DFT results

beta-HgS in F-43m by PET-OMat-S (machine-learned potential) (remark: without LO-TO splitting) => top zone-centre optical mode 154 cm⁻¹ [observed: HgS (F-43m): highest zone-centre phonon = 177 cm⁻¹ (film, optical spectra)]